Computed values

HSE06 predicts that Ga3B2P5 (Imm2) has a calculated smallest direct gap of 1.634 eV.
WC gives PbVO2 (R-3m) a density of states within about 0.2 eV of the Fermi level of 1.005 states/eV per atom, a mean Fermi velocity of 2.043 10⁵ m/s, a spin polarisation near the Fermi level of 91.31 % and a largest spin moment on one atom of 1.562 μB.
PBEsol predicts that antiperovskite Mg3NAs (Pm-3m) has a volume of 15 Å³ per atom.
HSE12 gives AuV8 (I4/mmm) (biaxial ε_∥ = +2%, (001) plane) a density of states within about 0.2 eV of the Fermi level of 0.594 states/eV per atom, an energy relative to the unstrained cell of 9.665 meV/atom and a mean in-plane stress, positive in tension of 5.768 GPa.
MACE-MPA-0 (machine-learned potential) predicts that Rh2RuTa (P4/mmm) has a bulk modulus of 284 GPa.
PBEsol gives ordered Mg0.4Cd0.2Zn0.4Se (I-4m2) a mean electron mass of 0.12 electron masses.
TASK gives MgAu2O4 (I41/a) a mean electron mass of 3.64 electron masses.
HISS predicts that wolframite-type MoMgO4 (biaxial ε_∥ = -2.4%, (001) plane) has a calculated smallest direct gap of 4.690 eV. Experimentally, MoMgO4 (C2/m) has an optical gap of 4.97 eV (the energy at which the edge's Urbach tails converge, from 100 to 500 K, by optical absorption, on a single crystal).